r2SCAN, harmonic run on Ge2 K2 O7 Pb2 (P-3, no. 147) finished: r2SCAN wavenumber of the lowest Γ-point optical phonon (negative when imaginary) = 45 cm⁻¹, frequency of the top phonon branch at Γ at the r2SCAN level, ignoring LO-TO splitting = 885 cm⁻¹, ω_min at cell-doubling q-points (r2SCAN, negative if imaginary) = 10 cm⁻¹, most negative vibrational frequency with the r2SCAN meta-GGA (0 if all frequencies are real) = 0 cm⁻¹, ω_max (r2SCAN) = 902 cm⁻¹, centre of gravity of the r²SCAN vibrational density of states = 300 cm⁻¹
r2SCAN, harmonic run on Mg1 O6 Sr2 W1 (I4/m, no. 87) finished: r2SCAN wavenumber of the lowest Γ-point optical phonon (negative when imaginary) = 26 cm⁻¹, frequency of the top phonon branch at Γ at the r2SCAN level, ignoring LO-TO splitting = 853 cm⁻¹, ω_min at cell-doubling q-points (r2SCAN, negative if imaginary) = 33 cm⁻¹, most negative vibrational frequency with the r2SCAN meta-GGA (0 if all frequencies are real) = 0 cm⁻¹, ω_max (r2SCAN) = 854 cm⁻¹, centre of gravity of the r²SCAN vibrational density of states = 335 cm⁻¹; vs experiment: highest zone-centre phonon = 857 cm⁻¹ (powder, Raman)